compound	symmetry	functional	result	measured
AgIrVO6	P-31c	r²SCAN	largest sphere-integrated spin magnetisation 0.82 μ_B	-
BiMnAlO5	Pbam, no. 55	r²SCAN+U	largest sphere-integrated spin magnetisation 2.58 μ_B; energy of the lowest competing magnetic order relative to the lowest altermagnetic order -7.0 meV per magnetic atom	-
Cs2Y2NpSe6	C2/m, no. 12	r²SCAN+rVV10	largest sphere-integrated spin magnetisation 3.05 μ_B	-
Sr2PtRhO6	C2/m, no. 12	r²SCAN	largest sphere-integrated spin magnetisation 0.49 μ_B	-
CoRh2Ir	Cm, no. 8	r²SCAN	largest sphere-integrated spin magnetisation 2.10 μ_B	-
AgCr(SeO3)2	Pna21, no. 33	r²SCAN+U	largest sphere-integrated spin magnetisation 2.43 μ_B; mean spin-splitting energy over the uppermost 1 eV of the occupied bands 0.015 eV; average spin splitting in the lowest 1 eV of unoccupied states 0.028 eV; energy of the lowest competing magnetic order relative to the lowest altermagnetic order 0.2 meV per magnetic atom	-
Ba2Mn2P2N	C2/m, no. 12	r²SCAN	largest sphere-integrated spin magnetisation 2.99 μ_B	-
Sc3Mg2Co	Cmmm, no. 65	r²SCAN	largest sphere-integrated spin magnetisation 0.69 μ_B	-
LiCuPdO4	Imma	r²SCAN	largest sphere-integrated spin magnetisation 1.01 μ_B; energy of the lowest competing magnetic order relative to the lowest altermagnetic order -70 meV per magnetic atom	-
Nb2Cr4Zn3C3	C2/c, no. 15	r²SCAN	largest sphere-integrated spin magnetisation 1.34 μ_B; energy of the lowest competing magnetic order relative to the lowest altermagnetic order -53 meV per magnetic atom	-
MnAlTe4	P2/m	r²SCAN+rVV10	largest sphere-integrated spin magnetisation 3.48 μ_B	-
Ce3Ti2N6	I4/mmm, no. 139	r²SCAN	largest sphere-integrated spin magnetisation 0.80 μ_B	-
BaRhO2	Cmcm, no. 63	r²SCAN	largest sphere-integrated spin magnetisation 0.22 μ_B	-
Ti6NbZn5	Cmmm, no. 65	r²SCAN	largest sphere-integrated spin magnetisation 0.35 μ_B	-
Nb2CoAu	P4/mmm, no. 123	r²SCAN	largest sphere-integrated spin magnetisation 1.53 μ_B	-
Sc4FeRh	C2/c, no. 15	r²SCAN	largest sphere-integrated spin magnetisation 2.00 μ_B	-
Sc3NbMn8	P1, no. 1	r²SCAN	largest sphere-integrated spin magnetisation 3.47 μ_B	-
CuNi2(PO4)2	P-1, no. 2	r²SCAN+U	largest sphere-integrated spin magnetisation 1.71 μ_B	-
trinickel aluminide (Ni3Al)	P63/mmc, no. 194	r²SCAN	largest sphere-integrated spin magnetisation 0.38 μ_B	Ni3Al (cubic Cu3Au type (L1_2), Pm-3m): ordered moment 0.075 μB (for Ni, magnetisation)
pyrochlore gadolinium ruthenate	-	r²SCAN	largest sphere-integrated spin magnetisation 6.83 μ_B	-
NiInCr4S8	F-43m, no. 216	r²SCAN	largest sphere-integrated spin magnetisation 2.73 μ_B	-
MnPdPtGa	I-4m2, no. 119	r²SCAN	largest sphere-integrated spin magnetisation 4.06 μ_B	-
MnTaMoO6	P42nm, no. 102	r²SCAN+U	largest sphere-integrated spin magnetisation 4.08 μ_B; energy of the lowest competing magnetic order relative to the lowest altermagnetic order -20 meV per magnetic atom	-
V3Ru3Ir2	Pmmm, no. 47	r²SCAN	largest sphere-integrated spin magnetisation 0.58 μ_B	-
PdPO4·H2O	C2/c, no. 15	r²SCAN	largest sphere-integrated spin magnetisation 0.57 μ_B; energy of the lowest competing magnetic order relative to the lowest altermagnetic order -0.3 meV per magnetic atom	-
copper(II) hexafluorotitanate (CuTiF6)	P-1, no. 2	r²SCAN+U	largest sphere-integrated spin magnetisation 0.83 μ_B	-
NaMnGeF5	C2/c, no. 15	r²SCAN+U	largest sphere-integrated spin magnetisation 4.29 μ_B; mean spin-splitting energy over the uppermost 1 eV of the occupied bands 0.044 eV; average spin splitting in the lowest 1 eV of unoccupied states 0.027 eV; energy of the lowest competing magnetic order relative to the lowest altermagnetic order 0.0 meV per magnetic atom	-
CrMnRu4	Amm2	r²SCAN	largest sphere-integrated spin magnetisation 3.27 μ_B; energy of the lowest competing magnetic order relative to the lowest altermagnetic order -64 meV per magnetic atom	-
Hf5FeRu4	P4/mmm, no. 123	r²SCAN	largest sphere-integrated spin magnetisation 1.17 μ_B	-
V3Mo2Fe	P4/mmm, no. 123	r²SCAN	largest sphere-integrated spin magnetisation 2.48 μ_B	-
Cr(BF4)2	C2/m, no. 12	r²SCAN+U+rVV10	largest sphere-integrated spin magnetisation 3.16 μ_B	-
RbLuCoO3	Cmcm	r²SCAN+U	largest sphere-integrated spin magnetisation 2.38 μ_B	-